crystal  symmetry  system  observed  theory  remark  V/N [Å^3/atom]
In2Ga5As2Sb5  Cm  +1% biaxial strain in the (100) plane  -  PBEsol  -  28.7
B2 Co1 Fe1  #31  -  -  PET-OMat-S (machine-learned potential)  -  7.9
Al4 Ba1  #139  -  -  PBE  -  23.6
delta-VN  -  -  volume 8.82 Å³/atom (293 K, diffraction)  LDA  -  8.3
C6 Si5 Sn1  #156  -2.4% biaxial strain parallel to (0001)  -  GFN1-xTB (tight binding)  -  11.2
Ba2Mn3Ge  Pmc21  -  -  PBE  -  27.8
Gd3 In4 Si1  #140  -  -  PBE+U  -  25.6
kesterite Cu2ZnSnSe4  -  -2.25% biaxial strain parallel to (001)  unstrained Cu2ZnSnSe4 (I-42m): volume 22.93 Å³/atom (diffraction)  SevenNet-0 (machine-learned potential)  -  23.6
Bi2 Ge1 Te4  #166  +1% biaxial strain parallel to (0001)  unstrained Bi2 Ge1 Te4 (R-3m): volume 29.61 Å³/atom (diffraction)  rev-vdW-DF2  -  32.8
La2 Ni1 O4  #69  -  La2 Ni1 O4 (Cmce): volume 13.46 Å³/atom (diffraction)  MACE-MPA-0 (machine-learned potential)  -  13.6
Cd1 Ni1 O4  #38  external pressure of 15 GPa  -  PBE+D3(BJ)  -  9.9
Al1 Cu1 In1 Ti1  #99  -  -  PBE  -  16.5
Al1 N3 Sc1 Y1  #44  external pressure of 12 GPa  -  PBEsol  -  10.8
Ge1 O8 Si3  #5  +2% biaxial strain parallel to (001)  -  r2SCAN  -  15.0
rock-salt HfN  Fm-3m  at 3 GPa  HfN (Fm-3m) at ambient pressure: volume 11.53 Å³/atom (diffraction)  PBE  -  11.5
rhombohedral Bi2Se3  -  +1.6% biaxial strain parallel to (0001)  unstrained Bi2Se3 (R-3m): volume 28.38 Å³/atom (diffraction)  PBE+D3(BJ)  -  28.6
Cd2 S1 Te1  #8  -  -  r2SCAN  -  30.0
Co2 Si6 Zr1  #164  -  -  PBE  -  14.7
Bi2 O6 Sr1 Ti1  #155  -  -  r2SCAN  -  16.4
Ga1 In1 N2  #8  -  -  PBEsol  -  13.3
A15 Mo3Os  -  +2.4% biaxial strain parallel to (001)  unstrained Mo3Os (Pm-3n): volume 15.34 Å³/atom (diffraction)  optB86b-vdW  -  15.8
Hf2 K1 O6 Sc1  #38  external pressure of 5 GPa  -  PET-MAD-S 1.6 (machine-learned potential)  -  13.3
tetragonal BaTiO3  #99  +1% biaxial strain parallel to (001)  unstrained BaTiO3 (P4mm): volume 12.86 Å³/atom (diffraction)  PBEsol+U  doubtful  12.9
Au1 Pd1  #166  -  -  PBEsol  -  15.9